Calculated properties

ScBN2 (space group #59) by rev-vdW-DF2 => formation energy per atom -1.0 eV per atom
ZnGeN2 (space group #166) by PET-OMat-S (machine-learned potential) => Hill-averaged shear modulus G_H 68.58 GPa, VRH Young's modulus 183.9 GPa, elastic stiffness c11 406.5 GPa, elastic stiffness c12 113.1 GPa, elastic stiffness c13 77.44 GPa, elastic stiffness c33 390.7 GPa
NaCl-type SnSe, +2.4% biaxial strain in the (110) plane, other dimensions held by rSCAN => total energy per atom referenced to zero strain 11.54 meV/atom, average in-plane stress (tensile positive) 2.733 GPa
PtLiSi (space group F-43m), +3% biaxial strain in the (001) plane by GGA-PBEsol => volumetric mass density 8.218 g/cm3, ⟨d_NN⟩ 2.474 Å, shortest bond length from Si to its first coordination sphere 2.474 Å, maximum first-shell Si–neighbour separation r_max 2.474 Å, strain perpendicular to the (001) plane -3.848 %
Au2Mn2OF6 (space group #227) by r²SCAN => total magnetic moment per atom 0.7 μB/atom
Hg2CrO4, sheet, on the lattice of Hg2MoO4 by AM05 (remark: doubtful) => E_vac − E_CBM 5.4 eV
TiNb2TaO8 (space group Pm), +2.4% biaxial strain in the (010) plane by GGA-PBE => unit cell dimension a 4.978 Å, unit cell dimension b 2.925 Å, unit-cell parameter c 9.979 Å, volumetric mass density 6.203 g/cm3, ⟨d_NN⟩ 1.990 Å, shortest bond length from O to its first coordination sphere 1.925 Å
Cu4In3AlO8 (space group P2/m), +1% uniaxial strain along [001] by r²SCAN => electron effective mass m* 0.50 m_e
GdZrCo12P7 (space group #174) by PBE+U => formation energy per atom -0.8 eV per atom
PdAg2Cu3Sn2 (space group #6) by GGA-PBE => V/N 17 Å³/atom
Ge5SiN8 (space group Pm), +1% uniaxial strain along [001] by MACE-MPA-0 (machine-learned potential) => V/N 12 Å³/atom
MnFePtNi9 (space group #38), +1.2% biaxial strain in the (001) plane by SevenNet-0 (machine-learned potential) => V/N 12 Å³/atom
HfO2 (space group Pca21), -1% uniaxial strain along [100] by HSE06@PBE => calculated lowest direct band-gap energy E_dir 6.593 eV; vs experimental value: unstrained HfO2 (phase not stated): smallest direct gap 5.9 eV
L10 FePt (space group #123), -0.8% biaxial strain in the (001) plane by SevenNet-0 (machine-learned potential) => V/N 14 Å³/atom; vs experimental value: unstrained FePt (P4/mmm): volume 13.70 Å³/atom (diffraction)
ordered Sc0.5In0.5N (space group #166) by GGA-PBE => V/N 12 Å³/atom
CoNiB (space group #46), -1.6% biaxial strain in the (001) plane by PET-OMat-S (machine-learned potential) => V/N 9 Å³/atom